Calculated properties

compound & symmetry & case & functional & atomic volume [Å³/atom] & experimental value \\
\hline
Cs2NaAl3F12 & R-3m & - & DFT (PBE) & 15.3 & volume = 14.44 Å³/atom (diffraction) \\
cesium indium iodide CsInI2 & P4/mmm & - & r²SCAN+rVV10 & 41.1 & - \\
NaCuZrTe3 & Pnma & - & r²SCAN+rVV10 & 26.9 & - \\
Ca3Co5O10 & P-1 & - & r²SCAN+U & 10.8 & - \\
cesium europium niobium oxide CsEuNb2O7 & Pmm2 & - & r2SCAN meta-GGA & 15.6 & - \\
KRhTlH7 & Cm & - & r2SCAN meta-GGA & 14.4 & - \\
cadmium molybdenum bromide CdMoBr6 & P312 & - & r²SCAN+rVV10 & 29.3 & - \\
calcium nickel oxide Ca5Ni2O8 & Immm & - & r2SCAN meta-GGA & 12.9 & - \\
uranium gold germanide UAuGe & P63/mmc & - & r2SCAN meta-GGA & 22.2 & volume = 21.16 Å³/atom (diffraction) \\
Li2ZnSiSe4 & Pc & - & r²SCAN+rVV10 & 22.4 & - \\
Li8Sb2O9 & P-1 & NM calculation & r2SCAN meta-GGA & 9.8 & - \\
Sr2MnTeO6 & Fm-3m & - & r²SCAN+U & 13.0 & - \\
lithium iron chromium oxide Li2FeCrO4 & P2/m & - & r²SCAN+U & 8.9 & - \\
cesium gold bromide Cs3Au2Br & P4/mmm & - & r²SCAN+rVV10 & 37.5 & - \\
cesium niobium vanadium bromide Cs2NbVBr6 & Pmm2 & - & r²SCAN+U+rVV10 & 30.9 & - \\
potassium copper manganese bromide K2CuMnBr6 & P4/mbm & - & r²SCAN+U+rVV10 & 27.3 & - \\